First-principles data

## HfH₂S [P3̄m1], temperature: 300
derived from AMSET without the carriers' screening of phonons (r²SCAN's bands fitted to HSE06's, with spin-orbit coupling), and from the phonons' Boltzmann equation (r²SCAN+rVV10) results
maximum n-type thermoelectric figure of merit at 600 K (κL scaled from 300 K): 0.118

## BaDy2CoO5 [Immm]
r²SCAN+U results
bulk modulus K: 145 GPa

## Ba4TiSn3Si12O36 [P312], (10-11) surface
r2SCAN results
remark: may be polar
surface energy per unit area: 1.34 J/m2

## Sn₃SrS₄ [Pm]
strained cells' stresses (r²SCAN+rVV10) results
longitudinal modulus M passed to AMSET: 75 GPa

## CoMgGe₂O₆ [C2/c]
Boltzmann equation in the hybrid HSE06 results
remark: without scattering by spins
ratio of maximum to minimum directional lattice thermal conductivity at 300 K from the Boltzmann transport equation with HSE06: 1.82
phonon thermal conductivity κph in the direction where it is lowest, from the Boltzmann equation with HSE06 at 300 K: 7.28 W m⁻¹ K⁻¹
orientation-averaged phonon thermal conductivity at 300 K calculated with the HSE06 hybrid functional: 9.46 W m⁻¹ K⁻¹

## Ti3O2 [R-3c]
r2SCAN results
ρ: 5.25 g/cm3
energy above the convex hull of competing phases: 55 meV/atom
cohesive energy (E_coh): 6.21 eV per atom
D(EF): 0.25 per eV per atom

## NbBa₅N₅ [Pbcm]
r2SCAN results
magnetic moment: 0.00 Bohr magnetons per atom

## SiS₂ [Fd3̄m]
r2SCAN results
shear modulus of elasticity: 56 GPa
E: 134 GPa

## AuBiO₂ [P2₁/m]
HSE06 results
magnetic moment: 0.00 Bohr magnetons per atom

## Co₄CuSe₈ [F4̄3m]
r2SCAN results
magnetic moment: 0.00 Bohr magnetons per atom

## Zn3BeS4 [I-42m], temperature: 300
r2SCAN results
LTC in the direction of easiest heat flow at 300 K from the phonon Boltzmann equation at the r2SCAN level: 19.75 W m⁻¹ K⁻¹
r2SCAN-BTE orientationally averaged lattice thermal conductivity at 300 K in the isotopically pure limit: 20.17 W m⁻¹ K⁻¹
Γ_4ph/Γ_total of heat-carrying phonons at 300 K (r2SCAN, BTE): 8.9 %
thermal-conductivity-weighted median phonon mean free path at 300 K from r2SCAN BTE calculations: 248.2 nm
a-axis lattice thermal conductivity at 300 K (r2SCAN, phonon BTE): 18.58 W m⁻¹ K⁻¹
lattice thermal conductivity along the b axis at 300 K (BTE, r2SCAN): 18.58 W m⁻¹ K⁻¹

## GaPrSi [Cmcm]
r2SCAN results
ρ: 5.39 g/cm3
energy above the convex hull of competing phases: 313 meV/atom
D(EF): 0.29 per eV per atom

## pyrochlore Pt₂Y₂O₇
HSE06 results
calculated electronic band gap: 3.15 eV

## Ga₃PdSc₃ [C2/m]
r2SCAN results
product λ⟨ω²⟩ of EPC constant and mean square phonon frequency in r2SCAN, with any SOC correction: 104 meV²
electron-phonon-coupling-weighted log-average phonon energy: 14.1 meV

## NbTa₃Li₄O₁₂ [R3]
r²SCANh results
magnetic moment: 0.00 Bohr magnetons per atom

## chalcopyrite AgInS2 [I-42d]
HSE06 with spin-orbit coupling where it matters, averaged at 300 K, over all directions results
average hole effective mass (HSE06): 0.80 m_0

## Zn₄MgO₅ [P3m1]
DD-r²SCANH with spin-orbit coupling results
calculated electronic band gap: 3.75 eV
observed: Zn0.8Mg0.2O (alloy, wurtzite, P63mc): optical gap 3.75 eV (film, 300 K, nominal composition, Mg fraction 0.1725 by EDX, Tauc plot of absorption)

## CuAl2-type NiTa₂ [I4/mcm]
r2SCAN results
mean atomic volume: 15.4 Å^3/atom
observed: volume 15.69 Å³/atom (diffraction)

## Al₃TiY₂ [R3̄m]
PBEsol results
magnetic moment: 0.00 Bohr magnetons per atom

## VCdO₃Cl [Pnma]
HSE06 results
magnetic moment: 0.00 Bohr magnetons per atom

## TaBaS₃ [P6₃/mmc]
r²SCAN, with independent particles results
optical constant k of the film at 365 nm: 1.17
n (film, λ = 365 nm): 2.38

## HgF [I4/mmm]
the Bethe-Salpeter equation for an X-ray absorption spectrum (on r²SCAN's bands) results
X-ray absorption cross section at the first maximum of the fluorine K edge from the Bethe–Salpeter equation: 1.06 Mb

## InBa₃Na [Cmcm]
r²SCAN+rVV10 results
bulk modulus K: 13 GPa

## CeTe₂I₂ [C2/m]
r²SCAN+rVV10 results
remark: the magnetic order is undecided
max. atomic moment: 0.68 Bohr magnetons
net magnetization: 0.00 T